First-principles data

| Crystal | Symmetry | Case | Method | Remark | Result | lab value |
|---|---|---|---|---|---|---|
| rhombohedral Mg₂TiGeO₆ | R3, no. 146 | - | hybrid DFT (HSE06) | - | calculated minimum direct energy gap 4.868 eV | - |
| cubic MgCdGa₄O₈ | F-43m, no. 216 | +2% isotropic strain within the (001) plane | WC | - | calculated minimum direct energy gap 1.903 eV | - |
| orthorhombic Na₄Mg₂SeS₃ | Fmm2, no. 42 | uniaxial strain ε = +3% along [010] | DFT-PBEsol | without LO-TO splitting | maximum zone-center phonon frequency (no LO-TO splitting) 324 cm^-1 | - |
| rhombohedral Li₂Mn₃VO₈ | R-3m, no. 166 | - | DFT (r2SCAN) | - | density of states N(E) averaged over approximately E_F ± 0.4 eV 0.393 states/eV per atom; near-E_F spin polarization 53.80 %; max. atomic spin moment m_s 3.169 μ_B | - |
| orthorhombic Sr₃AlAs₃ | Cmce, no. 64 | uniaxial strain ε = -4.5% along [100] | DFT (r2SCAN) | - | direction-averaged hole mass m_h (harmonic mean) 0.510 m_0; energy difference ΔE with respect to the unstrained lattice 15.33 meV per atom; uniaxial stress (tension positive) -3.905 GPa | - |
| KLaSn2O6 | P4/mmm | +1.5% biaxial strain in the (001) plane | DFT-PBE | - | a-axis lattice constant 4.159 Å; lattice parameter c 8.196 Å; crystal density 5.990 g/cm³; mean nearest-neighbor separation 2.223 Å; distance from tin to the closest atom in its first coordination shell 2.028 Å; maximum distance from Sn to its first-shell neighbors 2.102 Å | - |
| Co4InZn | P-6m2 | - | DFT (LDA) | - | ΔH_f 0.24 eV atom⁻¹ | - |
| Pb3SnTi2O9 | P4/mmm | - | optB88-vdW | - | calculated minimum direct energy gap 1.810 eV | - |
| monoclinic Ca₂FeMoO₆ | P2₁/c, no. 14 | - | DFT-PBEsol | doubtful | distance from oxygen to the closest atom in its first coordination shell 1.912 Å; maximum distance from O to its first-shell neighbors 1.938 Å | - |
| trigonal In₃Al₂BN₆ | P31m, no. 157 | +1% strain along [0001], no Poisson relaxation | PET-MAD-S 1.6 (machine-learned potential) | - | energy difference ΔE with respect to the unstrained lattice 1.495 meV per atom; uniaxial stress (tension positive) 3.944 GPa | - |
| trigonal Pb₂SeTe | P3m1, no. 156 | - | MACE-MPA-0 (machine-learned potential) | - | atomic volume 41.5 Å3/atom | - |
| tetragonal CdZnSe₂ | P-4m2, no. 115 | - | PBE+D4 | - | atomic volume 25.8 Å3/atom | - |
| orthorhombic Sn₂S₃Se | Ima2, no. 46 | - | DFT-PBEsol | - | maximum distance from Sn to its first-shell neighbors 2.692 Å | - |
| trigonal MoSeTe | P-3m1, no. 164 | - | PBE+D3(BJ) | - | direction-averaged hole mass m_h (harmonic mean) 1.113 m_0 | - |
| trigonal HfW₂CN₂ | P3m1, no. 156 | external pressure of 12 GPa | DFT (r2SCAN) | - | a-axis lattice constant 3.031 Å; lattice parameter c 7.863 Å; crystal density 15.56 g/cm³; mean nearest-neighbor separation 2.150 Å; distance from hafnium to the closest atom in its first coordination shell 2.191 Å; relative change in volume ΔV/V_0 -3.365 % | - |
| orthorhombic GeSiO₄ | Cmmm, no. 65 | uniaxial strain ε = +1.2% along [100] | DFT-PBEsol | without LO-TO splitting | maximum zone-center phonon frequency (no LO-TO splitting) 861 cm^-1 | - |
| monoclinic In₂Al₃As₅ | C2, no. 5 | -2% isotropic strain within the (001) plane | DFT-PBE | - | maximum distance from Al to its first-shell neighbors 2.480 Å; out-of-plane strain ε_⊥ for the (001) orientation 1.616 % | - |
| orthorhombic LaBa₂Cu₃O₇ | Pmmm, no. 47 | - | DFT-PBEsol | - | ΔH_f -1.91 eV atom⁻¹ | - |
| trigonal Cr₃RuCN₃ | P3m1, no. 156 | at the lattice parameters of Mo₃RuCN₃ | DFT-PBEsol | - | density of states N(E) averaged over approximately E_F ± 0.2 eV 0.676 states/eV per atom; near-E_F spin polarization 10.98 %; max. atomic spin moment m_s 1.548 μ_B | - |
| stannite CuZn₂GaS₄ | - | uniaxial strain ε = +1.5% along [001] | PET-OMat-S (machine-learned potential) | - | atomic volume 19.7 Å3/atom | unstrained CuZn2GaS4 (I-42m): volume = 19.03 Å³/atom (299 K, diffraction) |
| monoclinic HfSi₂N₄ | Pm, no. 6 | -3% strain along [010], no Poisson relaxation | DFT (LDA) | - | mean nearest-neighbor separation 1.769 Å; distance from silicon to the closest atom in its first coordination shell 1.695 Å; maximum distance from Si to its first-shell neighbors 1.816 Å | - |
| PtMn | P4/mmm | - | DFT (r2SCAN) | - | atomic volume 14.8 Å3/atom | volume = 13.79 Å³/atom (diffraction) |
| hexagonal ZnSiN₂ | P-6m2, no. 187 | - | TPSS | - | density of states N(E) averaged over approximately E_F ± 0.2 eV 0.383 states/eV per atom; mean Fermi velocity ⟨v_F⟩ 3.444 10⁵ m/s | - |
| TaWO4 | Cmmm | +1% biaxial strain in the (001) plane | WC | - | calculated band gap 0.00 eV | - |